{"compound": "monoclinic GaIn10Sn", "space_group": "C2", "method": "MACE-MPA-0 (machine-learned potential)", "Voigt–Reuss–Hill shear modulus [GPa]": 2.29, "E_Hill [GPa]": 6.73, "ν_VRH": 0.467, "speed of sound (longitudinal, polycrystalline) [km s⁻¹]": 2.306, "speed of sound (shear waves, polycrystal) [km s⁻¹]": 0.576, "Debye temperature from elastic wave velocities [K]": 65.46}
{"compound": "trigonal Si2Ti2Y", "space_group": "P-3m1", "method": "PET-OMat-S (machine-learned potential)", "Voigt–Reuss–Hill shear modulus [GPa]": 29.03, "E_Hill [GPa]": 77.59, "elastic stiffness coefficient c11 [GPa]": 102.6, "elastic stiffness coefficient c12 [GPa]": 71.71, "elastic stiffness coefficient c13 [GPa]": 55.26, "elastic stiffness coefficient c33 [GPa]": 145.7}
{"compound": "tetragonal CoGe2Si2W", "space_group": "P4/mmm", "method": "MACE-MPA-0 (machine-learned potential)", "Voigt–Reuss–Hill shear modulus [GPa]": 90.39, "E_Hill [GPa]": 231.1, "elastic stiffness coefficient c11 [GPa]": 274.8, "elastic stiffness coefficient c12 [GPa]": 153.3, "elastic stiffness coefficient c13 [GPa]": 101.1, "elastic stiffness coefficient c33 [GPa]": 305.3}
{"compound": "rhombohedral Cl6PbTi", "space_group": "R3", "method": "PET-OMat-S+D3(BJ) (machine-learned potential)", "Voigt–Reuss–Hill shear modulus [GPa]": 5.79, "E_Hill [GPa]": 15.19, "elastic stiffness coefficient c11 [GPa]": 25.73, "elastic stiffness coefficient c12 [GPa]": 16.14, "elastic stiffness coefficient c13 [GPa]": 5.67, "elastic stiffness coefficient c33 [GPa]": 19.63}
{"compound": "half-Heusler NiSbV", "method": "PBEsol", "Voigt–Reuss–Hill shear modulus [GPa]": 52.40, "E_Hill [GPa]": 139.7, "elastic stiffness coefficient c11 [GPa]": 211.3, "elastic stiffness coefficient c44 [GPa]": 51.36, "max. atomic spin moment m_s [μ_B]": 1.738, "ν_VRH": 0.333}
{"compound": "MoPb2", "space_group": "P6222", "method": "PBEsol", "Voigt–Reuss–Hill shear modulus [GPa]": 46.59, "E_Hill [GPa]": 121.8, "elastic stiffness coefficient c11 [GPa]": 151.9, "elastic stiffness coefficient c12 [GPa]": 67.51, "elastic stiffness coefficient c13 [GPa]": 77.00, "elastic stiffness coefficient c33 [GPa]": 217.0}
{"compound": "tetragonal AlGa3P4", "space_group": "P-4m2", "method": "GFN1-xTB (tight binding)", "Voigt–Reuss–Hill shear modulus [GPa]": 36.98, "E_Hill [GPa]": 94.24, "elastic stiffness coefficient c11 [GPa]": 125.0, "elastic stiffness coefficient c12 [GPa]": 31.57, "elastic stiffness coefficient c13 [GPa]": 52.50, "elastic stiffness coefficient c33 [GPa]": 103.2}
{"compound": "tetragonal O6SnSr2Ta", "space_group": "P4/mmm", "method": "SevenNet-0 (machine-learned potential)", "Voigt–Reuss–Hill shear modulus [GPa]": 70.55, "E_Hill [GPa]": 179.7, "elastic stiffness coefficient c11 [GPa]": 284.3, "elastic stiffness coefficient c12 [GPa]": 58.70, "elastic stiffness coefficient c13 [GPa]": 61.82, "elastic stiffness coefficient c33 [GPa]": 256.8}
{"compound": "beta-tin(IV) nitride", "space_group": "P63/m", "method": "PBEsol", "Voigt–Reuss–Hill shear modulus [GPa]": 31.49, "E_Hill [GPa]": 86.56, "elastic stiffness coefficient c11 [GPa]": 143.2, "elastic stiffness coefficient c12 [GPa]": 108.8, "elastic stiffness coefficient c13 [GPa]": 71.53, "elastic stiffness coefficient c33 [GPa]": 257.1, "experiment": "Sn3N4 (γ, spinel, Fd-3m): shear modulus = 64 GPa (nanoindentation)"}
{"compound": "skutterudite cobalt triantimonide", "method": "SevenNet-0 (machine-learned potential)", "Voigt–Reuss–Hill shear modulus [GPa]": 19.61, "E_Hill [GPa]": 54.45, "elastic stiffness coefficient c11 [GPa]": 119.7, "elastic stiffness coefficient c12 [GPa]": 62.44, "elastic stiffness coefficient c44 [GPa]": 15.16, "ν_VRH": 0.389, "experiment": "shear modulus = 60 GPa (skutterudite, 298 K, 99% dense), Young's modulus = 148 GPa (ultrasound and nanoindentation), Poisson's ratio = 0.23 (skutterudite, 298 K, 99% dense)"}
{"compound": "orthorhombic AsClInTl", "space_group": "Fmmm", "method": "PET-OMat-S (machine-learned potential)", "Voigt–Reuss–Hill shear modulus [GPa]": 8.17, "E_Hill [GPa]": 21.67}
{"compound": "TaNbC2", "space_group": "P-6m2", "method": "PET-MAD-S 1.6 (machine-learned potential)", "Voigt–Reuss–Hill shear modulus [GPa]": 109.5, "E_Hill [GPa]": 286.1, "ν_VRH": 0.306, "speed of sound (longitudinal, polycrystalline) [km s⁻¹]": 6.437, "speed of sound (shear waves, polycrystal) [km s⁻¹]": 3.405, "Debye temperature from elastic wave velocities [K]": 480.8}
{"compound": "monoclinic titanium orthosilicate (TiSiO4)", "space_group": "P2", "method": "rigid-ion Morse (force field)", "Voigt–Reuss–Hill shear modulus [GPa]": 23.54, "E_Hill [GPa]": 49.60, "ν_VRH": 0.054, "speed of sound (longitudinal, polycrystalline) [km s⁻¹]": 4.474, "speed of sound (shear waves, polycrystal) [km s⁻¹]": 3.073, "Debye temperature from elastic wave velocities [K]": 399.2}
{"compound": "Cr3Si-type SiTa3", "method": "PBEsol", "remark": "doubtful", "Voigt–Reuss–Hill shear modulus [GPa]": 85.93, "E_Hill [GPa]": 226.9, "elastic stiffness coefficient c11 [GPa]": 376.9, "elastic stiffness coefficient c12 [GPa]": 127.6, "ν_VRH": 0.321, "speed of sound (longitudinal, polycrystalline) [km s⁻¹]": 4.731}
{"compound": "tetragonal AlN4Sc2Y", "space_group": "I4/mmm", "method": "PBEsol", "Voigt–Reuss–Hill shear modulus [GPa]": 140.6, "E_Hill [GPa]": 342.1, "elastic stiffness coefficient c11 [GPa]": 355.0, "elastic stiffness coefficient c12 [GPa]": 91.93, "elastic stiffness coefficient c13 [GPa]": 123.9}
{"compound": "3R graphite (carbon)", "system": "initially C2/m", "method": "GFN1-xTB (tight binding)", "Voigt–Reuss–Hill shear modulus [GPa]": 110.5, "E_Hill [GPa]": 275.4, "elastic stiffness coefficient c11 [GPa]": 1169, "elastic stiffness coefficient c12 [GPa]": 336.6, "elastic stiffness coefficient c13 [GPa]": 2.08, "elastic stiffness coefficient c33 [GPa]": 23.92, "experiment": "C (diamond, Fd-3m): shear modulus = 535.7 GPa (298 K, isotropic average), Young's modulus = 1180 GPa (polycrystal, CVD diamond)"}